Simulation summary

| Crystal | Symmetry | System | Functional | Remark | Result | experiment |
|---|---|---|---|---|---|---|
| ErSb2O4Cl | P4/mmm | - | revPBE0 | - | largest single-site spin moment (m_max) 2.967 Bohr magnetons | - |
| TlFeH₆ | R3̄, rhombohedral | - | PBEsol+SOC | not the ground state | total magnetic moment per atom 0.23 μ_B/atom | - |
| C6H8Al2O4 | P-1 | - | DD-r2SCANH | - | calculated band gap 5.25 eV | - |
| CaFeOS | Cmc2₁, orthorhombic | - | r²SCAN | - | volume 17.1 Å^3/atom | CaFeOS (P63mc): volume 17.29 Å³/atom (293 K, diffraction) |
| Pb₃Hg₅S₈ | P3m1, trigonal | - | vdW-DF-cx | - | calculated band gap 0.24 eV | - |
| Zn₂Hg₄SSe₅ | P3m1, trigonal | - | r²SCAN | - | reflectivity R(λ = 589 nm) 25.69 %; RI at 589 nm 2.961; optical extinction coefficient at a wavelength of 589 nm 0.499; RI at 193 nm 2.250; optical extinction coefficient at a wavelength of 193 nm 1.654 | - |
| ZnGaAlS4 | I-4 | at 1 GPa | GGA-PBEsol | - | lowest optical-branch frequency at the BZ center (negative for an imaginary mode) 104.9 cm⁻¹; average electronic part of the relative permittivity 5.852; directionally averaged long-wavelength refractive index 2.419; optical anisotropy Δn (n_e − n_o) 0.022 | - |
| Ru₂CoPt₄Ag | P4/mmm, tetragonal | - | r²SCAN | - | calculated band gap 0.00 eV | - |
| Ag₃Pd₃InSb | Imm2, orthorhombic | -1.2% isotropic strain within the (010) plane | GGA-PBEsol | - | density of states within about 0.2 eV of the Fermi energy 0.388 states/eV per atom; strain energy 3.256 meV per atom; average in-plane stress (σ_xx + σ_yy)/2 (tensile > 0) -2.592 GPa | - |
| C₁₆H₁₅ | P1̄, triclinic | at 1.5 gigapascals | rVV10 | - | volume 7.9 Å^3/atom | - |
| Tl₂CdSiS₄ | I4̄2m, tetragonal | - | GGA-PBEsol | - | E_form -0.57 eV atom⁻¹ | - |
| RhSnTe | P2₁/c, monoclinic | +1.5% isotropic strain within the (010) plane | r2SCANh | - | calculated band gap 0.68 eV | - |
| TiPd₃ | Pmmn, orthorhombic | +1.5% isotropic strain within the (001) plane | GGA-PBEsol | doubtful: the average over energy may be far from the value at the Fermi level itself, and can even change the other way | density of states within about 0.2 eV of the Fermi energy 0.497 states/eV per atom | - |
| GaBN2 | P-6m2 | at 2 GPa | r2SCAN+D4 | - | electron effective mass 0.52 m_0 | - |
| Ag2MoBr6 | R-3 | -0.5% uniaxial strain along [11-20] | rev-vdW-DF2 | - | volume 26.9 Å^3/atom | - |
| AgNi₂SbTe₄ | I4̄2m, tetragonal | - | GGA-PBEsol | - | calculated band gap 0.00 eV | - |
| HfFeRhIn | F4̄3m, cubic | - | GGA-PBEsol | - | density of states within about 0.4 eV of the Fermi energy 0.438 states/eV per atom | - |
| C₁₀H₆Al₂F₄N₄ | C2/m, monoclinic | - | HSE06+D3 | - | calculated density 1.652 g/cc; ⟨d_NN⟩ 1.284 angstrom; lattice parameter a 11.27 angstrom; b-axis length 9.633 angstrom; unit cell dimension c 5.839 angstrom; interaxial angle β in the conventional cell 98.15 degrees | - |
| CoPd4NiSn2 | Amm2 | on the lattice of AuPd4NiSn2 | r²SCAN | - | density of states within about 0.2 eV of the Fermi energy 0.485 states/eV per atom; spin polarization around the Fermi energy -9.27 %; largest single-site spin moment (m_max) 1.909 Bohr magnetons | - |
| VSCl | C2/m | - | r2SCAN+D3(BJ) | - | E_form -1.31 eV atom⁻¹ | - |
| Y₃Pt₂Ni₃ | P6̄2m, hexagonal | - | SevenNet-0 (machine-learned potential) | - | volume 18.9 Å^3/atom | - |
| H₂Ca₂O₃ | P3̄m1, trigonal | - | MS-B86bl | doubtful: it includes the strain energy of another functional's geometry | E_form -2.04 eV atom⁻¹ | - |
| PuRh₃ | Pm3̄m, cubic | +1.2% isotropic strain within the (111) plane | GGA-PBEsol | - | density of states within about 0.2 eV of the Fermi energy 4.297 states/eV per atom; average electron speed at the Fermi level 0.979 10⁵ m/s; strain energy 4.202 meV per atom; average in-plane stress (σ_xx + σ_yy)/2 (tensile > 0) 3.514 GPa | - |
| HfSSe | C2/m, monoclinic | - | vdW-DF2 | - | hole eff. mass (directional harmonic avg.) 0.285 m_0 | - |